## Cu₃Ag₅ [P4/mmm, #123], -0.75% uniaxial strain along [110]
r²SCAN+D4 results
mean density of states in a window of roughly ±0.2 eV centred on EF: 0.260 states/eV per atom
energy difference ΔE with respect to the unstrained lattice: 0.070 meV per atom
axial stress under uniaxial loading (tensile positive): -0.390 GPa

## In₂AgLiTe₄ [I-4, #82], on the lattice of LiAgGa2Te4
PBE0 results
calculated lowest direct band-gap energy E_dir: 2.523 eV

## B₄P₂AsSb [P3m1, #156]
HSE06 results
calculated energy gap: 0.8 eV

## TaNbIr4Al6 [I4/mmm]
r²SCAN+rVV10 results
cell volume per atom: 14 Å3/atom

## Ga₂AlAsBi₂ [P3m1, #156]
r²SCAN results
remark: metallic, and in good metals electrons carry most of the heat; the lattice part leaves out scattering by electrons, so may be too high
lowest Γ-point phonon frequency excluding acoustic modes (imaginary reported as negative): 31.83 cm^-1
mean κ_lat (T = 300 K): 9.110 W m⁻¹ K⁻¹
κ_lat ⊥ c at room temperature: 9.764 W m⁻¹ K⁻¹
κL along the c axis at room temperature: 7.802 W m⁻¹ K⁻¹
directionally averaged lattice thermal conductivity at room temperature without isotope scattering: 9.165 W m⁻¹ K⁻¹

## AlGaInAs₃ [Cm, #8]
AM05 results
hole effective mass (harmonic mean over directions): 0.098 m0

## CaTiIr2 [P4/mmm]
MS-PBEl results
mean density of states in a window of roughly ±0.2 eV centred on EF: 0.385 states/eV per atom

## Cu2GeS3 [Imm2], -1.2% uniaxial strain along [001]
r²SCAN results
mean density of states in a window of roughly ±0.2 eV centred on EF: 0.068 states/eV per atom
energy difference ΔE with respect to the unstrained lattice: 0.482 meV per atom
axial stress under uniaxial loading (tensile positive): -0.684 GPa

## AlNbO4 [P2/c], +2% biaxial strain in the (100) plane, other dimensions held
r²SCAN+rVV10 results
calculated energy gap: 3.5 eV

## Mn₂B (dimanganese boride) [I4/mcm, #140], at 8 GPa
PBEsol results
cell volume per atom: 8 Å3/atom
observed: Mn2B (I4/mcm) at ambient pressure: volume 9.29 Å³/atom (diffraction)

## AlMnW [I4mm, #107]
HSE06 results
cell volume per atom: 13 Å3/atom

## AlNaP₂S₆ [C2, #5]
r²SCAN+D3(BJ)-ATM results
cell volume per atom: 21 Å3/atom

## Al₂Y₆N [Fm-3m, #225]
LDA results
remark: doubtful: it includes the strain energy of another functional's geometry
formation energy: -0.7 eV atom⁻¹

## AlCuAg₂ [P2/m, #10]
LDA results
mean density of states in a window of roughly ±0.2 eV centred on EF: 0.298 states/eV per atom
average Fermi velocity: 9.365 10⁵ m/s

## AgAlTe2 [I-42d]
PBEsol results
formation energy: -0.3 eV atom⁻¹

## CdSiN2 [I-42d]
HSE06 results
calculated energy gap: 3.0 eV

## NiV [P4/mmm, #123]
r²SCAN results
lowest Γ-point phonon frequency excluding acoustic modes (imaginary reported as negative): 206.7 cm^-1

## GeSiO₄ [Cmmm, #65]
PBEsol0 results
calculated energy gap: 6.0 eV

## Zn₄Hg₂S₃Se₃ [P3m1, #156], -1% uniaxial strain along [0001]
PBEsol results
lowest Γ-point phonon frequency excluding acoustic modes (imaginary reported as negative): 20.92 cm^-1

## CrZnO₃ [R-3, #148]
HSE06 results
remark: doubtful: the run may have ended in a false, metastable or unconverged electronic or spin state; without LO-TO splitting
highest optical phonon frequency at Γ: 700 cm^-1

## GeO₂ (germanium dioxide) [C2/c, #15]
r²SCAN results
ρ: 4.407 g cm⁻³
mean NN distance: 1.732 angstrom
lattice parameter a: 7.392 angstrom
lattice parameter b: 13.13 angstrom
cell parameter along the c axis: 7.360 angstrom
β (conventional cell): 118.0 degrees
observed: GeO2 (phase not stated): density 4.228 g/cm³ (298 K)

## RhHgF₆ [R-3, #148]
r²SCAN results
remark: without LO-TO splitting
highest optical phonon frequency at Γ: 584 cm^-1

## Al₃GaIn₄Sb₈ [P-4m2, #115]
PBEsol results
remark: doubtful: the gap is so narrow that the bands may be inverted
hole effective mass (harmonic mean over directions): 0.051 m0

## Sn₂SrSb₂ [R-3m, #166]
PBEsol results
formation energy: -0.3 eV atom⁻¹